Simulation summary

According to PET-OMAD-S (machine-learned potential), monoclinic Ag₂ZnSiSSe₃ (Cm) ((001)-plane biaxial strain: +2.4%) has an elastic strain energy of 6.557 meV per atom and a ⟨σ_∥⟩ (tension positive) of 1.972 GPa.
At the HSEsol level, rhombohedral Ag₂Zn₃Tl₃ (R32) shows a density of states within about 0.2 eV of the Fermi energy of 0.196 states/eV per atom.
According to r2SCAN+rVV10, monoclinic C₁₀H₈BrAs₃O₂ (P2₁/m) (remark: doubtful: it includes the strain energy of another functional's geometry) has a ΔH_f of 0.07 eV atom⁻¹.
At the r2SCAN level, RuCo3Ni2 (Amm2) shows a total magnetic moment per atom of 1.26 μ_B/atom.
At the HSE06 level, orthorhombic CoNi (Pmma) (under 5 GPa pressure) shows a density of states within about 0.2 eV of the Fermi energy of 0.398 states/eV per atom, a degree of spin polarisation around E_F of -50.49 % and a maximum local spin moment of 2.151 μB. In experiments on CoNi (alloy, Fm-3m) at ambient pressure, the ordered moment is 1.8 μB (for Co, neutron diffuse scattering).
According to SevenNet-l3i5 (machine-learned potential), MgGeZn4O6 (P3) (remark: without LO-TO splitting) has a highest Γ-point phonon frequency of 534 cm⁻¹.
At the r2SCAN level, delta′-Ti₂N (I4₁/amd) (under uniaxial strain of -1.2% in the [001] direction) shows a mean ε_trans of 0.219 %.
At the r2SCAN level, monoclinic Ag₃Cd₂SbO₆ (C2/m) shows a ρ of 7.063 g/cc, a mean nearest-neighbor separation of 2.072 Å, a unit-cell edge length a of 5.733 Å, a b-axis length of 9.974 Å, a cell length c of 6.622 Å and a β (conventional cell) of 107.9 deg.